Calculated properties

WGeO4 (Pnna) by hybrid DFT (HSE06) → calculated bandgap energy 1.97 eV
Ba₂LaTaO₆ (P2₁/c), +4.5% shear strain between [001] and [010] by hybrid DFT (HSE06) → calculated bandgap energy 5.01 eV
Zr₂Ru₃NiSi₂Ge (Amm2) by vdW-DF2 → calculated bandgap energy 0.00 eV
BaSeF₆ (C2) by hybrid DFT (HSE06) → calculated bandgap energy 5.76 eV
In₅GaP₄Sb₂ (Cm), +0.8% biaxial strain in the (001) plane by hybrid DFT (HSE06) → calculated bandgap energy 0.46 eV
In₂GaAlN₄ (Amm2), +1% uniaxial strain along [100] by hybrid DFT (HSE06) → calculated bandgap energy 1.87 eV
Cs₂KZrOF₅ (I4mm) by DD-r2SCANH → calculated bandgap energy 9.06 eV
LaSb₂ (P4/nmm) by PBEsol+U → calculated bandgap energy 0.00 eV; vs observed: LaSb2 (Cmce): band gap = 0 eV (a metal, no gap)
FeCoPd₄Ni₅ (Cm), +1.5% biaxial strain in the (001) plane by DFT (r2SCAN) → calculated bandgap energy 0.00 eV
CdLa2MnO6 (R3), R3 order with 57% unlike pairs by hybrid DFT (HSE06) → calculated bandgap energy 3.56 eV
Ca₆W₂N₆O (R3̄) by mTASK → calculated bandgap energy 2.61 eV
Ba3IrO6 (C2/m), +2.4% biaxial strain in the (010) plane, other dimensions held by mBEEF → calculated bandgap energy 0.38 eV
TiCr₂TaC₂ (P6₃/mmc) by hybrid DFT (HSE06) → calculated bandgap energy 0.00 eV
C₂H₈IN (C2/m), at 1.5 GPa by DD-r2SCANH → calculated bandgap energy 7.28 eV
LaNi₂Ge₂ (I4/mmm) by hybrid DFT (HSE06) → calculated bandgap energy 0.00 eV; vs observed: band gap = 0 eV (a metal, no gap)
FeCo3Pd (P1), P1 order by hybrid DFT (HSE06) → calculated bandgap energy 0.00 eV
Ge₃H₁₀Cl₂N₂O₄ (P1̄) by DFT (LDA) → calculated bandgap energy 3.68 eV
HfZr₃Co₄Pd₄In₄ (P4̄3m) by hybrid DFT (HSE06) → calculated bandgap energy 0.00 eV
MgZnSSe (Pm), -1.6% biaxial strain in the (001) plane by hybrid DFT (HSE06) → calculated bandgap energy 3.11 eV
Ba₂Sr₂SnS₅ (P1), P1 order with 50% unlike pairs by DFT (r2SCAN) → calculated bandgap energy 1.95 eV
SrSn4Se4S (Immm) by DFT (LDA) → calculated bandgap energy 0.19 eV
CdZrO₃ (Pnma) by vdW-DF2 → calculated bandgap energy 2.20 eV
WNi₃ (P4/mmm) by PBEsol+SOC → calculated bandgap energy 0.00 eV
LiTaS₃ (Pnma), +1% biaxial strain in the (010) plane by GW (G₀W₀@r2SCAN) → calculated bandgap energy 1.59 eV
CaCd2S3 (C2/m) by DFT (r2SCAN) → calculated bandgap energy 2.12 eV
LaRuPbSi (P2₁/m), +2% uniaxial strain along [010] by optB88-vdW → calculated bandgap energy 0.00 eV
CS₂ (P4₂/mnm) by HSE06+D3 → calculated bandgap energy 4.06 eV
SrNi3O4 (Pm-3n) by OFR2 → calculated bandgap energy 0.00 eV
BaCo3Ni2 (P6/mmm), on the lattice of BaRh3Ni2 by hybrid DFT (HSE06) → calculated bandgap energy 0.00 eV
CdZn7 (Fm-3m) by DFT-PBEsol → calculated bandgap energy 0.00 eV
La₄SbP₂S (P2/m) by optB88-vdW → calculated bandgap energy 0.00 eV
LaAg₃Al₂ (P6/mmm) by HSE12s → calculated bandgap energy 0.00 eV